compound & symmetry & system & method & result & measured \\
\hline
B$_3$N$_2$P & I$\bar{4}$m2, No. 119 & (100) plane strained biaxially by +2% & PBEsol & bulk modulus 240 GPa & - \\
GaAlN2 & P3m1 & +2% biaxial strain in the (11-20) plane & HSE06@PBE & theoretical smallest direct gap 3.778 eV & - \\
211 MAX phase Ti$_2$AlC & - & (0001) plane strained biaxially by -1.5% & PBE & density of states within about 0.2 eV of the Fermi level 0.374 states/eV per atom; energy relative to the unstrained cell 7.087 meV/atom; mean in-plane stress, positive in tension -5.372 GPa & - \\
WMo$_3$ & P2/m, No. 10 & - & SevenNet-l3i5 (machine-learned potential) & bulk modulus 280 GPa & - \\
Li$_3$Ga$_2$ & R$\bar{3}$m, No. 166 & - & SevenNet-0 (machine-learned potential) & volume 15.2 Å³ per atom & volume = 15.30 Å³/atom (diffraction) \\
Ti$_2$Pt$_2$GeSi & P$\bar{4}$m2, No. 115 & +6.75% [001]/[110] shear strain & PBEsol & mean distance to the nearest neighbour 2.508 Å; shortest distance from Ti to its first shell of neighbours 2.500 Å; longest distance from Ti to its first shell of neighbours 2.607 Å & - \\
AlCoCu$_2$ & P4mm, No. 99 & - & PBEsol & elastic constant C12 173.1 GPa; elastic constant C13 156.2 GPa; elastic constant C33 209.6 GPa; elastic constant C44 123.6 GPa; largest spin moment on one atom 0.233 μB; Drude plasma energy (mean over directions) 4.385 eV & - \\
Ba$_2$InVO$_6$ & Fm$\bar{3}$m, No. 225 & - & SevenNet-l3i5 (machine-learned potential) & longitudinal speed of sound in a polycrystal 5.991 km/s; transverse speed of sound in a polycrystal 3.286 km/s; elastic Debye temperature 453.0 K & - \\
MgHgZnTe3 & P3m1 & - & PBEsol & volume 31.9 Å³ per atom & - \\
SrCa$_3$O$_4$ & Pm$\bar{3}$m, No. 221 & - & PBEsol & bulk modulus 109 GPa & - \\
AlB2-type TaB$_2$ & P6/mmm, No. 191 & (11$\bar{2}$0) in-plane biaxial strain of -3%, no out-of-plane cell relaxation & r2SCAN & resistivity at 300 K 7.8 μΩ cm & unstrained TaB2 (P6/mmm): resistivity = 33 μΩ cm (298 K) \\
cubic CdS & F$\bar{4}$3m, No. 216 & - & revPBE+D3(BJ) & energy relative to the wurtzite structure 1.78 meV/atom & - \\